Simulation summary

We ran DFT (LDA) on the aluminum indium nitride AlIn2N3 (Cc) and found that its cell volume per atom is 13.3 Å³/atom. Measurements on LaTiO3 (Pm-3m) find a volume of 12.05 Å³/atom (diffraction). When the lanthanum titanium oxide LaTiO3 (P-3m1) is calculated with MACE-MPA-0+D3(BJ) (machine-learned potential), the cell volume per atom is 13.0 Å³/atom. We ran DFT-PBEsol on LiAgF2 (P4/mmm) and found that its E_form is -1.85 eV/atom. Experiment gives unstrained YInO3 (P63cm) a band gap of 3.8 eV (powder, diffuse reflectance edge). We ran DFT-HSE06 on the yttrium indium oxide YInO3 (R32) (on the lattice of YScO3) and found that its computed energy gap is 4.38 eV. We ran DFT-PBE on Ni3Mn3AsP2 (P-6) (remark: not the ground state) and found that its cell volume per atom is 11.9 Å³/atom. When the tantalum oxide Ta2O5 (Pmmn) is calculated with DFT-PBE, the longest Ta–neighbour distance in the first coordination sphere is 2.222 Å. We ran revPBE on NiCuAl2 (P4/mmm) and found that its elastic Debye temperature θD is 463.4 K. We ran DFT-PBE on MgZn7O8 (Pm) (-0.8% uniaxial strain along [010]) and found that its unit-cell edge length a is 5.697 Å, its unit-cell parameter b is 3.259 Å, its c-axis lattice parameter is 10.58 Å, its mass per unit volume is 5.156 g/cm^3, its mean NN distance is 1.993 Å and its shortest Mg–neighbor distance in the first coordination shell is 1.977 Å. When the indium gallium antimonide In5GaSb6 (P-4m2) is calculated with DFT-r2SCAN, the cell volume per atom is 34.2 Å³/atom. When the hafnium titanium nitride HfTi6N7 (I4/mmm) (-1% biaxial strain in the (001) plane) is calculated with GFN1-xTB (tight binding), the strain energy is 2.232 meV atom⁻¹ and the mean biaxial stress (tension positive) is -4.611 GPa. We ran DFT-PBE on AgCuNiSn intermetallic (F-43m) and found that its E_form is 0.22 eV/atom. When unstrained PbTe (Fm-3m) is measured, the band gap is 0.31 eV (direct). We ran PBE0 on rock-salt PbTe (Fm-3m) (-2.4% uniaxial strain along [001]) and found that its computed energy gap is 1.61 eV. We ran DFT-PBE on an atomically thin sheet of ReWSSe3 (+3% biaxial strain in its plane) (remark: doubtful) and found that its electron work function is 4.12 eV. We ran SevenNet-0 (machine-learned potential) on LuYIn4Ga2 intermetallic (Pmm2) (+3% biaxial strain in the (001) plane) and found that its strain energy is 3.955 meV atom⁻¹ and its mean biaxial stress (tension positive) is 0.964 GPa. When PbSi7C4Ge4 (P3m1) (at 5 GPa) is calculated with DFT-PBEsol, the computed energy gap is 0.00 eV. When the gadolinium gold antimonide GdAuSb2 (P4/nmm) is calculated with DFT-PBEsol, the cell volume per atom is 23.5 Å³/atom.